{"compound": "ScPt5Sb", "space_group": "No. 123", "system": "at 1.5 GPa", "method": "optB88-vdW", "computed E_gap [eV]": 0.00}
{"compound": "In8Al2P8BiSb", "space_group": "No. 6", "method": "DFT (r2SCAN)", "remark": "doubtful: the gap is so narrow that the bands may be inverted", "electron effective mass [m_e]": 0.06}
{"compound": "hafnium dioxide (HfO2)", "space_group": "No. 31", "system": "+1.12% shear strain between [100] and [010]", "method": "DFT-PBEsol", "computed minimum direct energy gap [eV]": 4.000, "expt.": "unstrained HfO2 (monoclinic, P21/c): smallest direct gap = 5.61 eV (powder, 300 K, diffuse reflectance)"}
{"compound": "Pb4CdTe5", "space_group": "No. 139", "method": "DFT (r2SCAN)", "computed E_gap [eV]": 0.48}